DFT results

| compound | symmetry | system | experiment | theory | result |
|---|---|---|---|---|---|
| Pd$_{5}$TlAs | P4/mmm, No. 123 | - | - | DFT-r2SCAN | electrical resistivity due to phonon scattering at room temperature in the direction of highest conductivity, calculated with r²SCAN 11.63 μΩ cm; resistivity anisotropy ρ$_{max}$/ρ$_{min}$ (r2SCAN) 1.43; electrical resistivity due to phonon scattering at 77 K, calculated with Ziman's formula and the r2SCAN functional 2.76 μΩ cm; temperature coefficient of the phonon-limited resistivity at room temperature in r2SCAN 0.350 % per K; electron transport lifetime τ$_{tr}$ at room temperature (Drude model, r2SCAN) 33.3 fs; Drude plasma frequency calculated with r2SCAN 3.17 eV |
| Zn$_{3}$As$_{2}$ | Pnn2, No. 34 | - | Zn3As2 (I41/acd): formation enthalpy = -136.4 kJ/mol (emf of a molten-salt cell) | r2SCANh | enthalpy of formation -0.22 eV/atom |
| Ti$_{4}$CO$_{3}$ | Pm$\bar{3}$m, No. 221 | - | - | DFT-r2SCAN | enthalpy of formation -2.21 eV/atom |
| VO$_{2}$Cl | Pnma, No. 62 | gap: HSE06, wavelength: 589, thickness: 500 | - | r2SCAN+rVV10 with independent particles and HSE06's gap, at long wavelengths | static refractive index in the independent-particle approximation 2.18; IPA birefringence Δn(0) in the static limit 0.198 |
| Pd$_{2}$AgSi$_{3}$Sb$_{2}$P$_{6}$ (001) | I$\bar{4}$2m, No. 121 | - | - | DFT-PBEsol | E$_{vac}$ − E$_{F}$ 4.70 eV |
| rock-salt ZnO | - | - | ZnO (wurtzite, P63mc): electronic permittivity = 3.75 | DFT-r2SCAN | electronic dielectric permittivity ε$_{el}$ (r2SCAN meta-GGA) 4.76 |
| Nb$_{6}$InSi | Pmna, No. 53 | - | - | isotropic Eliashberg theory in r2SCAN | T$_{c}$ (isotropic Migdal–Eliashberg) 19.8 K |
| NiB | Cmcm | - | - | r2SCAN, with independent particles | extinction coefficient k of the film at 193 nm 1.76; film refractive index at 193 nm 2.25; thickness for OD 3 at 193 nm 59 nm |
| MoB3As5 | P3m1 | - | - | DFT-r2SCAN | bulk modulus 132 GPa |
| CsAgZnTiS$_{4}$ | P2, No. 3 | - | - | HSEsol | magnetization M 0.00 μB per atom |
| BaFe2Sb2 | I4/mmm | - | - | DFT-r2SCAN | mean atomic volume 26.0 Å³ per atom |
| AgSbO$_{3}$ | F$\bar{4}$3m, No. 216 | temperature: 300 | - | Boltzmann equation in PET-MAD, on a structure that the potential relaxed and DFT didn't | wave-like tunneling fraction of κ$_{L}$ at room temperature from the Boltzmann transport equation with a machine learning potential 40.00 %; relative weight of the four-phonon channel in the scattering of phonons that carry heat, from MLIP-based Boltzmann transport at room temperature 16.1 %; Λ$_{50}$ at room temperature (phonon BTE, MLIP) 1.7 nm; BTE-calculated a-axis lattice thermal conductivity κ$_{L}$ at room temperature using a machine learning potential (MLP) 1.70 W/m-K; b-axis lattice thermal conductivity at room temperature (machine-learned interatomic potential, phonon BTE) 1.70 W/m-K; lattice thermal conductivity along the c axis at room temperature (BTE, MLIP) 1.70 W/m-K |
| NdMnB$_{4}$ | Pbam, No. 55 | - | - | DFT-r2SCAN | density 6.40 g/cc; energy above the convex hull of competing phases 36 meV/atom; density of states at the Fermi level 0.26 per eV per atom |
| BeGa$_{2}$O$_{4}$ | R$\bar{3}$, No. 148 | - | - | DFT-r2SCAN | orientationally averaged coefficient of linear thermal expansion α$_{L}$ at room temperature from fully quasiharmonic r²SCAN calculations 1.5 ppm/°C; fraction of the positive contribution to thermal expansion canceled by modes with negative Grüneisen parameters at room temperature (r2SCAN) 48 % |
| Ti$_{2}$O$_{3}$F$_{2}$ | C2, No. 5 | - | - | DFT-HSE06 | calculated bandgap energy 4.24 eV |
| Ba$_{2}$CuWO$_{6}$ | I4/mmm, No. 139 | - | - | r2SCAN+U | magnetization M 0.00 μB per atom |
| PdTe$_{2}$ | Pa$\bar{3}$, No. 205 | - | PdTe2 (P-3m1): formation enthalpy = -75.75 kJ/mol, or -0.2617 eV/atom (298.15 K, solution calorimetry) | DFT-r2SCAN | enthalpy of formation -0.30 eV/atom |
| CsHf$_{6}$O$_{2}$(CN$_{2}$)$_{3}$F$_{15}$ | Cm, No. 8 | - | - | r2SCANh | calculated bandgap energy 4.69 eV |
| chalcopyrite BeCN$_{2}$ | I$\bar{4}$2d, No. 122 | - | - | DFT-r2SCAN | reflectivity at 58.4 nm (TDDFT) 32.9 %; reflectivity at 30.4 nm (TDDFT) 3.34 %; TDDFT absorption depth at 58.4 nm 4.7 nm; TDDFT absorption depth at 30.4 nm 21.1 nm |
| MoO$_{3}$ | R3c, No. 161 | - | MoO3 (orthorhombic, Pnma): density = 4.71 g/cm³, cohesive energy = 2136 kJ/mol (atomization energy at 0 K) | DFT-r2SCAN | density 4.44 g/cc; atomisation energy per atom 5.59 eV/atom |
| RuVO$_{4}$ | Cmmm, No. 65 | - | - | DFT-r2SCAN | largest atomic magnetic moment 0.96 μ_B; volume magnetization μ$_{0M}$ 0.17 T; magnitude of the spin polarization at the Fermi level 80 %; E(lowest non-FM order) − E(FM) -38 meV per magnetic atom |
| LuAlMoO6 | Pna21 | - | - | r2SCAN+U | bulk modulus 191 GPa |
| HfNbBi$_{2}$ | P2$_{1}$/m, No. 11 | - | - | DFT-r2SCAN | Drude plasma frequency calculated with r2SCAN 3.05 eV; 300 K resistivity of 8-nm-wide square nanowires calculated with the r²SCAN functional 24.2 μΩ cm; electrical resistivity due to phonon scattering at 77 K, calculated with Ziman's formula and the r2SCAN functional 4.68 μΩ cm; electron transport lifetime τ$_{tr}$ at room temperature (Drude model, r2SCAN) 22.5 fs; temperature coefficient of the phonon-limited resistivity at room temperature in r2SCAN 0.348 % per K; resistivity anisotropy ρ$_{max}$/ρ$_{min}$ 24.75 |
| TaMo$_{2}$Si$_{6}$ (001) | I4/mmm, No. 139 | - | - | DFT-r2SCAN | surface formation energy 2.44 J/m^2 |